| crystal | space group | system | theory | remark | work function φ [eV] | measured |
|---|---|---|---|---|---|---|
| 1T-TaS2 | P-3m1 | sheet, 3 layers | PBE+D3(BJ) | - | 5.11 | TaS2 (P-3m1): work function 5.2 eV |
| titanium vanadium oxide (TiVO$_{4}$) | I-4m2 | (100) slab, 5.6 Å thin film | DFT-PBEsol | - | 4.70 | - |
| Cu | Fm-3m | (110) surface, 6.3 Å film | DFT (LDA) | - | 4.42 | work function 4.48 eV (single crystal, (110) face, photoelectric yield) |
| MoSTe | R3m | ultrathin sheet, 4-layer | DFT (LDA) | doubtful | 6.04 | - |
| Au (gold) | - | thin (111)-oriented layer, roughly 13 Å in thickness, outermost Au sites occupied by Al | DFT-PBEsol | - | 4.71 | - |
| Zr2Si | I4/mcm | (101) surface, 6.2 Å film | DFT-PBEsol | - | 3.35 | - |
| hafnium zirconium nitride (HfZr$_{2}$N$_{3}$) | I4/mmm | (110) slab, 6.9 Å thin film | rev-vdW-DF2 | - | 2.59 | - |
| PtCu$_{2}$ intermetallic | I4/mmm | (100) slab, 4.1 Å thin film | DFT (r2SCAN) | doubtful: the cell's symmetry or starting geometry may have kept it from a lower structure | 4.94 | - |
| Hf2TiC2O | I4/mmm | (110) surface, 9.1 Å film | DFT-PBEsol | - | 3.26 | - |
| rock-salt InN | Fm-3m | (110) surface, 8.2 Å film | DFT-PBE | - | 4.56 | - |
| ZrHf$_{2}$CN$_{2}$(001) | I4/mmm | 20.8 Å thin film | DFT-PBE | - | 2.48 | - |
| Co2GeSi | P21 | (001) surface, 13.5 Å film | DFT (LDA) | - | 4.80 | - |
| cobalt nickel silicide (Co$_{2}$NiSi$_{6}$) | Immm | (100) slab, 5.7 Å thin film | DFT (LDA) | - | 5.06 | - |
| Li2AgCd | - | (100) film, about 11 Å thick ({110} on the underlying cubic axes), with Mg for the outermost Ag | DFT-PBE | - | 3.21 | - |
| L10 AuCu | P4/mmm | (110) surface, 10.3 Å film | DFT (r2SCAN) | - | 4.82 | - |
| TiW$_{2}$ intermetallic | Cmmm | (010) slab, 13.5 Å thin film | rev-vdW-DF2 | - | 4.69 | - |
| B20 NiSi | P213 | (001) surface, 4.5 Å film | vdW-DF-C09 | - | 4.75 | NiSi (Pnma): work function 4.82 eV |
| Na$_{3}$Bi (trisodium bismuthide) | - | thin (110)-oriented layer, thickness t ≈ 13 Å | PBEsol+D3(BJ)-ATM | - | 3.48 | - |
| WC-type tungsten mononitride(11-20) | - | 7.2 Å thin film | DFT-PBE | - | 4.53 | WN (phase not stated): work function 5 eV (capacitor top electrode material) |
| TiSiGe | C2/m | (100) surface, 6.9 Å film | DFT-PBEsol | - | 4.25 | - |
| HfTa intermetallic | R-3m | (11-20) slab, 9.1 Å thin film | DFT-PBE | - | 2.89 | - |
| Mo (molybdenum) | Im-3m | (110) slab, 20.1 Å thin film | DFT (r2SCAN) | - | 4.56 | work function 4.95 eV ((110) face) |
| NiCu2 | Immm | (010) surface, 14.1 Å film | DFT-PBEsol | - | 4.90 | - |
| WGeSi(100) | I4mm | 6.5 Å thin film | DFT-PBE | - | 4.81 | - |